DFT results

According to r²SCAN, FeAg2As2O7 in #74 has a magnetization M of 0.00 Bohr magnetons per atom.
According to PBE, In3AsSb2 in Cc (P1 order with 56% unlike pairs) has an energy relative to the ordered Imm2 structure of -1.058 meV atom⁻¹.
According to SevenNet-l3i5 (machine-learned potential), TiCe2O6 in #164 has a lowest Γ-point phonon frequency excluding acoustic modes (imaginary reported as negative) of -243.3 cm⁻¹.
According to PBE, CO2 in #46 (remark: doubtful) has a CBM effective mass of 1.10 m_0.
At the PW91 level, a freestanding sheet of Sb2Se3 (constrained to the Sb2S3 lattice) shows an ionization potential (IP) of 5.09 eV.
According to LDA, Ti3N2O3 in #36 (remark: doubtful: it includes the strain energy of another functional's geometry) has a formation energy per atom of -2.69 eV per atom.
At the PET-OMat-S (machine-learned potential) level, ordered Mg0.4Cd0.4Hg0.2S in #156 shows a formation energy per atom of -0.85 eV per atom.
At the r2SCAN+rVV10 level, Cd5ZnS5Se in P2 (+3% uniaxial strain along [001], other dimensions held) shows a calculated bandgap of 1.36 eV.
According to PBEsol, Ga3Ta in #139 (-1% (001) biaxial strain) has an average DOS within approximately ±0.2 eV of the Fermi level of 0.187 states/eV per atom, an E(ε) − E(0) of 3.417 meV atom⁻¹ and an avg. in-plane stress (+ = tension) of -3.570 GPa.
According to GW (G0W0@PBE), B2 CsCl (-1.5% (111) biaxial strain) has a calculated smallest direct gap of 7.931 eV. In experiments on unstrained CsCl (CsCl type, Pm-3m), the band gap is 8.3 eV (mostly low-temperature values).
At the r²SCAN level, ZrTiN2 in R-3m (on the lattice of ZrMoN2) shows an average distance from each atom to its closest neighbor of 2.210 Å and a mean distance between the titanium site and the 6 closest atoms of 2.191 Å.
At the PBE level, hcp K in #194 shows a lowest Γ-point phonon frequency excluding acoustic modes (imaginary reported as negative) of 29.42 cm⁻¹.
At the RPBE level, half-Heusler PtTiGe (+1% (111) biaxial strain) shows an E(ε) − E(0) of 2.610 meV atom⁻¹ and an avg. in-plane stress (+ = tension) of 2.602 GPa.
According to PBE, Cu2InGaO4 in P-6m2 (+0.75% uniaxial strain along [0001]) has an a of 3.178 Å, a cell length c of 23.46 Å, a D_calc of 6.080 g/cm³, an average distance from each atom to its closest neighbor of 1.930 Å, a shortest O–X distance (X in the first shell) of 1.864 Å and a maximum first-shell bond length around oxygen of 2.076 Å.
According to SevenNet-l3i5 (machine-learned potential), ZrCo2Si2 in #139 has an average volume per atom of 13.6 Å³/atom.
According to PET-OMat-S (machine-learned potential), Al2In3Sc2N7 in #160 has an average volume per atom of 11.3 Å³/atom.
At the LDA level, BiNiO3 in P4mm shows an average DOS within approximately ±0.2 eV of the Fermi level of 0.356 states/eV per atom.
At the PET-OMat-S (machine-learned potential) level, FeMn2CGa in #123 shows a bulk modulus K of 140 GPa.
At the MACE-MPA-0 (machine-learned potential) level, NiFe7 in #229 (-1.5% uniaxial deformation along [110]) shows an E(ε) − E(0) of 1.946 meV atom⁻¹ and a uniaxial stress σ (positive in tension) of -3.457 GPa.
According to SevenNet-0 (machine-learned potential), ordered Ge0.75Si0.25 in #156 (-3% (0001) biaxial strain) has an E(ε) − E(0) of 13.13 meV atom⁻¹ and an avg. in-plane stress (+ = tension) of -3.194 GPa.
According to PBE, GeSi3O8 in P-4m2 (at 9 GPa) has an average volume per atom of 17.2 Å³/atom.
At the MACE-MPA-0 (machine-learned potential) level, ZrGeO4 in #115 (remark: without LO-TO splitting) shows a highest-frequency Γ mode without LO–TO splitting of 670 cm⁻¹. Experiment gives ZrGeO4 (I41/a) a highest zone-centre phonon of 802 cm⁻¹ (powder, Raman spectroscopy).
According to r²SCAN, ordered Na0.5Li0.5AgIn2S4 in #5 has a harmonic average of the effective mass of holes over crystal directions of 0.659 m_0.
At the PBE+D3(BJ) level, ordered ZrSe1.5Te0.5 in #8 (-1% (100) biaxial strain) shows an E(ε) − E(0) of 1.838 meV atom⁻¹ and an avg. in-plane stress (+ = tension) of -1.103 GPa.